Crystal & Space group & Case & Method & Remark & Result & measured \\
\hline
2H-SnS2 & P-3m1, trigonal & - & AMSET without the carriers' screening of phonons (r2SCAN's bands fitted to HSE06's, with spin-orbit coupling) & - & relative contribution of polar optical phonons to electron scattering in the pure crystal at 600 K 91 %; ratio of the maximum n-type power factor along the best axis to the worst-axis power factor at the same carrier concentration (AMSET, 600 K) 4.3; AMSET power factor at 600 K and optimal electron doping along the most favourable axis 23.8 μW/(cm K²); n-type electrical conductivity from AMSET at a carrier density of 10¹⁹ cm⁻³ and T = 600 K 33 S/cm; electron mobility at n = 10¹⁹ cm⁻³ and 600 K (AMSET) 20 cm² V⁻¹ s⁻¹ & - \\
MgSiAsP & I2_12_12_1, orthorhombic & temperature: 300, mass of: Si, mass: 116.2 & Boltzmann equation in r2SCAN, with Si's mass set to 116.2 & - & r2SCAN Boltzmann-transport lattice thermal conductivity κ_lat at 300 K, averaged over x, y and z, with the mass of one element artificially changed 16.08 W/(m K); largest principal value of the r2SCAN BTE lattice thermal conductivity tensor at 300 K with the mass of one element artificially altered 16.50 W/(m K); lattice thermal conductivity along the least conductive direction at 300 K (BTE, r2SCAN, one element's atomic mass modified) 15.62 W/(m K); lattice thermal conductivity anisotropy κ_max/κ_min at 300 K with one element's mass changed (BTE, r2SCAN) 1.06; isotopically pure average lattice thermal conductivity at 300 K (r2SCAN, BTE, one element's mass changed) 16.33 W/(m K); mean phonon Γ/ω at 300 K (r2SCAN BTE, atomic mass of one species altered) 0.74 % & - \\
scandium gallium telluride ScGa2Te4 & R-3m, rhombohedral & - & r2SCAN+rVV10 & - & shear modulus μ 14 GPa; Young's modulus E 38 GPa & - \\
silver mercury gallium sulfide AgHg2GaS4 & I-42m, tetragonal & - & r2SCAN+rVV10 & - & formation enthalpy -0.41 eV per atom & - \\
BaNi5Sb3 & Cmcm & - & DFT (r2SCAN) & - & magnetic moment per atom 0.00 μB per atom & - \\
copper indium aluminum sulfide CuInAl4S8 & R3m, rhombohedral & - & DFT (r2SCAN) & - & shear modulus μ 44 GPa; Young's modulus E 115 GPa & - \\
monazite-type CaSeO4 & - & - & r2SCAN+rVV10 & - & atomic volume 12.9 Å3/atom & - \\
scandium indium oxide Sc2InO & P6_3/mmc, hexagonal & (20-21) surface plane & DFT (r2SCAN) & - & surface energy 1.19 J/m² & - \\
yttrium hafnium nitride YHfN & P-6m2, hexagonal & - & DFT (r2SCAN) & - & formation enthalpy -1.14 eV per atom & - \\
Nb6Co16Si7 G phase(100) surface & - & - & DFT (r2SCAN) & - & surface energy 2.77 J/m² & - \\
ZnAlSbTe & R3m & - & DFT (r2SCAN) & - & aa component of the lattice thermal conductivity tensor at 300 K (BTE with r2SCAN force constants) 16.11 W/(m K); lattice thermal cond. κ_latt ∥ b (T = 300 K, r2SCAN, Boltzmann eq.) 16.11 W/(m K); c-axis phonon thermal conductivity κph at T = 300 K (Boltzmann transport equation, r²SCAN meta-GGA) 14.38 W/(m K); Λ50 at 300 K (phonon BTE, r2SCAN) 90.8 nm; isotropic average of the lattice thermal conductivity tensor at 300 K without isotopic disorder (phonon Boltzmann equation, r2SCAN meta-GGA) 16.15 W/(m K); relative weight of four-phonon processes in the scattering of heat-conducting phonons at 300 K (r2SCAN Boltzmann transport) 15.0 % & - \\
Rb2Zn3SiP4 & C222, orthorhombic & - & r2SCAN+rVV10 & - & calculated minimum direct band gap 0.91 eV & - \\
magnesium hafnium nitride MgHf5N6 & C2/m, monoclinic & - & DFT (r2SCAN) & - & atomic volume 11.4 Å3/atom & - \\
Ba3Si2As4 & C2/c, monoclinic & - & hybrid DFT (HSE06) & - & calculated minimum direct band gap 1.45 eV & - \\
YPtAl & Pnma & - & Eliashberg theory (on r2SCAN's linear response, with PBEsol's spin-orbit correction) & - & r2SCAN electronic specific heat coefficient γ, including any spin-orbit correction 4.31 mJ/(mol K²); Tc (anisotropic Eliashberg, r2SCAN, any SOC correction included) 0.1 K; EPC constant λ 0.37; r2SCAN superconducting transition temperature from isotropic Eliashberg theory including any spin-orbit correction 0.1 K; r2SCAN London penetration depth λL in the clean limit, including any SOC correction 73 nm; clean-limit coherence length (r2SCAN, with any SOC correction) 4027 nm & - \\
ZnBe3Te4 & I-42m & - & DFT (r2SCAN) & - & bulk modulus B 57 GPa & - \\
LaVN3 & P1 & - & derived from AMSET without the carriers' screening of phonons (r2SCAN's bands fitted to HSE06's, with spin-orbit coupling), and from the phonons' Boltzmann equation (r2SCAN) & - & maximum n-type thermoelectric figure of merit at 900 K (κL scaled from 300 K) 0.253 & - \\
technetium ruthenium aluminum boride Tc2RuAl2B2 & Cmmm, orthorhombic & spin-orbit: if heavy & isotropic Eliashberg theory in r2SCAN & - & superconducting Tc within the isotropic approximation to Eliashberg theory 0.1 K & - \\
zirconium thallium nitride Zr3TlN & Pm-3m, cubic & - & DFT (r2SCAN) & - & density 8.90 g/cm³; cohesion energy 5.63 eV per atom; density of states at the Fermi energy 0.848 per eV per atom & - \\
lithium cadmium indium telluride LiCd2InTe4 & I-42m, tetragonal & - & r2SCAN+rVV10 & - & density 5.30 g/cm³; energy relative to the most stable decomposition products -1 meV/atom; cohesion energy 2.75 eV per atom & - \\
Mg2GeO4 & Fd-3m, cubic & - & r2SCAN, of the electrons alone, at long wavelengths & - & birefringence Δn 0.000; refractive index 1.780 & refractive index 1.769 (powder, at 589 nm, grain immersion in white light) \\
iron titanium oxide Fe2TiO5 & Cmcm, orthorhombic & (011) surface plane & r2SCAN+U & may be polar & surface energy 1.23 J/m² & - \\
neodymium aluminum germanide NdAl2Ge2 & P-3m1, trigonal & (0001) surface plane & r2SCAN+rVV10 & - & surface energy 0.97 J/m² & - \\
magnesium zinc oxide Mg3ZnO4 & Pm-3m, cubic & - & DFT (r2SCAN) & - & ε∞ (r2SCAN) 3.43 & - \\